{"formula": "hafnium zirconium carbide (HfZr3C2)", "sg": "P-3m1", "xc": "DFT-r2SCAN", "G-modulus [GPa]": 54, "modulus of elasticity in tension [GPa]": 142}
{"formula": "intermetallic TiPt6Ga", "sg": "P4/mmm", "case": "B_i defect", "xc": "DFT-r2SCAN", "E_b of one added B atom [eV]": -0.44, "relaxation volume Ω_rel of an interstitial boron atom [Å^3]": 11.9, "net spin moment change of the simulation cell after inserting one boron atom [μ_B]": 0.00}
{"formula": "Ir4Al", "sg": "I4/m", "xc": "DFT-r2SCAN", "G-modulus [GPa]": 153, "modulus of elasticity in tension [GPa]": 394}
{"formula": "GaAl3As4", "sg": "P-43m", "xc": "DFT-HSE06", "calculated E_gap [eV]": 1.89, "measured": "Ga0.25Al0.75As (alloy, F-43m): band gap = 2.0 eV (300 K, indirect, Schottky barrier photoresponse)"}
{"formula": "nickel germanide (Ni5Ge3)", "sg": "C2/c", "case": "H_i defect", "xc": "DFT-r2SCAN", "E_b of one added H atom [eV]": -0.35, "relaxation volume Ω_rel of an interstitial hydrogen atom [Å^3]": 3.2, "net spin moment change of the simulation cell after inserting one hydrogen atom [μ_B]": 0.00}
{"formula": "LiSnTe2", "sg": "C2/c", "xc": "DFT-r2SCAN", "B_0 [GPa]": 33}
{"formula": "potassium tin telluride (KSn3Te4)", "sg": "Cmmm", "case": "(221) facet", "xc": "DFT-PBEsol", "surface energy γ [J/m2]": 0.24}
{"formula": "(113) Pt5SiSb surface", "sg": "P4/mmm", "xc": "DFT-r2SCAN", "surface energy γ [J/m2]": 1.32}
{"formula": "AsTe2", "sg": "C2", "xc": "DFT-HSE06", "calculated minimum direct energy gap [eV]": 0.29}
{"formula": "ErRhPb", "sg": "P-62m", "case": "(11-21) surface", "xc": "RPBE", "RPBE adsorption energy of H [eV]": -0.385, "RPBE-calculated adsorption energy E_ads for CO [eV]": -1.55, "relative adsorption energy E_ad(H) − E_ad(CO) at the RPBE level [eV]": 1.16}
{"formula": "Cu2InGaTe2Se2", "sg": "C2", "case": "V_Se^0 defect, at the Se-rich extreme", "xc": "r²SCAN+rVV10", "ΔE_f [eV]": 2.56}
{"formula": "potassium cadmium germanide (KCd2Ge2)", "sg": "I4/mmm", "case": "(103) facet", "xc": "DFT-r2SCAN", "surface energy γ [J/m2]": 0.58}
{"formula": "W4Cr5", "sg": "I4/mmm", "xc": "DFT (LDA)", "net magnetic moment μ [μ_B/atom]": 0.00}
{"formula": "CsSmSiS4", "sg": "P212121", "xc": "DFT-HSE06", "enthalpy of formation [eV per atom]": -1.62}
{"formula": "YTiSbO6", "sg": "P312", "xc": "DFT-r2SCAN", "G-modulus [GPa]": 75, "modulus of elasticity in tension [GPa]": 195}
{"formula": "(20-21) Hf3Os3GeAs2 surface", "sg": "P-62m", "xc": "DFT-r2SCAN", "E_vac − E_F [eV]": 4.29}
{"formula": "intermetallic Ti5Mn7", "sg": "P-3m1", "case": "non-spin-polarized", "xc": "DFT-r2SCAN", "atomic volume [Å³ per atom]": 12.9}
{"formula": "Ti16SiC8As7", "sg": "P-6m2", "xc": "DFT-r2SCAN", "net magnetic moment μ [μ_B/atom]": 0.00}
{"formula": "gadolinium cobalt germanide (GdCoGe2)", "sg": "Cmcm", "xc": "DFT-r2SCAN", "mass density [g/cm3]": 8.67, "energy above the convex hull of competing phases [meV/atom]": 81, "cohesive energy E_c [eV per atom]": 4.65, "Fermi-level density of states [per eV per atom]": 0.36}
{"formula": "Ca4Zr4Ge7BO28", "sg": "P1", "xc": "DFT-r2SCAN", "remark": "the magnetic order is undecided", "net magnetic moment μ [μ_B/atom]": 0.02}
{"formula": "DyHf4N6", "sg": "C2/m", "case": "neutral N vacancy", "xc": "DFT-r2SCAN", "remark": "4f moments left out", "change in net spin moment caused by a single vacancy [μ_B]": 0.00}
{"formula": "(311) Th6Mn23-type Y6Fe23 surface", "sg": "Fm-3m", "xc": "DFT-r2SCAN", "surface energy γ [J/m2]": 1.88}
{"formula": "Ni2Cu3Ga8", "sg": "Cmmm", "xc": "DFT-r2SCAN", "net magnetic moment μ [μ_B/atom]": 0.00}
{"formula": "calcium aluminum oxide (Ca11Al14O32)", "sg": "C2", "xc": "DFT-r2SCAN", "electronic dielectric permittivity ε_el (r2SCAN meta-GGA)": 2.55}
{"formula": "intermetallic MnFe8", "sg": "R-3", "xc": "DFT-r2SCAN", "remark": "the magnetic order is undecided", "net magnetic moment μ [μ_B/atom]": 2.76}
{"formula": "calcium platinum rhodium oxide (Ca2PtRhO6)", "sg": "C2/m", "xc": "DFT-r2SCAN", "enthalpy of formation [eV per atom]": -1.86}
{"formula": "intermetallic Ti5Hg3", "sg": "P4/mmm", "xc": "DFT-r2SCAN", "enthalpy of formation [eV per atom]": -0.11}
{"formula": "yttrium gallium sulfide (YGaS3)", "sg": "Ama2", "case": "(010) facet", "xc": "r²SCAN+rVV10", "surface energy γ [J/m2]": 0.09}
{"formula": "AgBi4Te7", "sg": "P-3m1", "xc": "r²SCAN+rVV10", "mass density [g/cm3]": 7.70, "energy above the convex hull of competing phases [meV/atom]": 27, "cohesive energy E_c [eV per atom]": 2.76, "Fermi-level density of states [per eV per atom]": 0.56}
{"formula": "(170) intermetallic CaPtIn2 surface", "sg": "Cmcm", "xc": "DFT-r2SCAN", "surface energy γ [J/m2]": 0.88}
{"formula": "BaZnGeSe4", "sg": "Ama2", "xc": "DFT-HSE06", "calculated minimum direct energy gap [eV]": 2.60, "calculated band gap with SOC [eV]": 2.34, "measured": "band gap = 2.46 eV (powder)"}
{"formula": "(111) intermetallic Zr6Rh7Al16 surface", "sg": "Fm-3m", "xc": "DFT-r2SCAN", "surface energy γ [J/m2]": 1.88}